Calculated properties

Within hybrid DFT (HSE06), Ba2TaMoO6 [P4/mmm] is found to have a calculated smallest direct gap of 2.29 eV and a mass per unit volume of 7.85 g/cc.

BeWN2 [R3m, no. 160] was studied in r²SCANh, where its calculated smallest direct gap equals 2.04 eV, its calculated SOC-corrected band gap equals 1.79 eV, its mass per unit volume equals 10.41 g/cc and its formation energy with respect to competing phases equals -98 meV atom⁻¹.

Fe2O3 [P-3m1] was studied in r²SCAN+U, where its calculated smallest direct gap equals 0.78 eV. In experiments on Fe2O3 (corundum, R-3c), the smallest direct gap is 2.58 eV (photoelectrochemical spectral response).

ZnB2S4 [I-4, no. 82] was studied in hybrid DFT (HSE06), where its calculated smallest direct gap equals 3.70 eV.

Within HSEsol, Cs2BeAs2 [C2/c, no. 15] is found to have a calculated smallest direct gap of 1.38 eV and a mass per unit volume of 4.55 g/cc.

Within hybrid DFT (HSE06), Bi2IBr [C2/m, no. 12] is found to have a calculated smallest direct gap of 1.05 eV. As measured, BiBr0.5I0.5 (alloy, C2/m) has a band gap of 0.1 eV (77 K, laser ARPES on cleaved).

RbNaTa2O6 [R3m, no. 160] was studied in DFT (r2SCAN), where its calculated smallest direct gap equals 2.84 eV.

Rb2PdH4 [P42/mnm] was studied in hybrid DFT (HSE06), where its calculated smallest direct gap equals 4.33 eV, its mass per unit volume equals 3.11 g/cc and its formation energy with respect to competing phases equals -45 meV atom⁻¹.